Simulation summary

According to r2SCAN+D4, rhombohedral molybdenum disulfide has a compression modulus of 55 GPa. As measured, MoS2 (R3m) has a bulk modulus of 49 GPa (3-layer polytype, powder, 300 K, synchrotron X-ray diffraction).